Simulation summary

At the WC level, CoTc (No. 123) shows a volume of 12.0 Å³/atom.
According to DFT (PBEsol), Ga2InN6Y3 (No. 8) has a volume of 12.6 Å³/atom.
According to DFT (PBEsol), Ba2Ag2PBi (P-6m2) has a volume of 28.7 Å³/atom.
According to PET-OMat-S (machine-learned potential), AlInN4ScY (No. 25) has a volume of 12.0 Å³/atom.
At the PET-MAD-S 1.6 (machine-learned potential) level, Cu2LiSn (No. 194) shows a volume of 15.0 Å³/atom.
According to DFT (PBEsol), ordered Mg0.5Zn0.5O (No. 156) has a volume of 11.8 Å³/atom.
According to DFT (PBEsol), Ag3Bi2InO6 (No. 12) has a volume of 16.9 Å³/atom.
At the PET-OMat-S (machine-learned potential) level, Ge3Si2Sn (No. 5) shows a volume of 24.5 Å³/atom.
According to Stillinger-Weber (force field), Cd2HgS6Zn3 (No. 1) has a volume of 22.3 Å³/atom.
At the DFT (PBEsol) level, perovskite calcium ruthenium trioxide (remark: doubtful) shows a volume of 11.1 Å³/atom. In the lab, CaRuO3 (Pnma) shows a volume of 11.29 Å³/atom (diffraction).
At the PET-OMAD-S+D3(BJ) (machine-learned potential) level, skippenite (Bi2Se2Te) (No. 166) shows a volume of 28.2 Å³/atom. In experiments on Bi2Se2Te (R-3m), the volume is 29.43 Å³/atom (diffraction).
At the PET-OMat-S (machine-learned potential) level, Al2NP (R3m) shows a volume of 15.2 Å³/atom.
According to DFT-LDA, Ag3NbS2Te2 (No. 35) has a volume of 26.8 Å³/atom.
At the r2SCAN meta-GGA level, CN2Nb2Ta4 (No. 1) shows a volume of 13.5 Å³/atom.
At the PET-OMat-S (machine-learned potential) level, diamond-cubic Ge (Fd-3m) shows a volume of 24.0 Å³/atom. In the lab, Ge (Fd-3m) shows a volume of 22.63 Å³/atom (diffraction).
At the GFN1-xTB (tight binding) level, As3Ga6P2Sb (No. 8) shows a volume of 24.2 Å³/atom.
According to revPBE, BiMgN4SbZn (No. 119) has a volume of 13.2 Å³/atom.
At the DFT (PBE) level, cubic HfI6Rb2 shows a volume of 45.9 Å³/atom.
According to PET-OMAD-S (machine-learned potential), In3La (No. 221) has a volume of 26.0 Å³/atom.
According to SevenNet-0 (machine-learned potential), PbSnSTe (Cm) has a volume of 30.2 Å³/atom.
According to r2SCAN meta-GGA, ordered AlP0.5As0.5 (No. 1) has a volume of 21.6 Å³/atom.
At the DFT (PBE) level, O4VW (No. 65) shows a volume of 10.8 Å³/atom.
According to PET-OMat-S (machine-learned potential), Ca2Pb3Sb2Sn (No. 115) has a volume of 29.4 Å³/atom.
At the SevenNet-0 (machine-learned potential) level, CoGeNiSi (No. 11) shows a volume of 12.6 Å³/atom.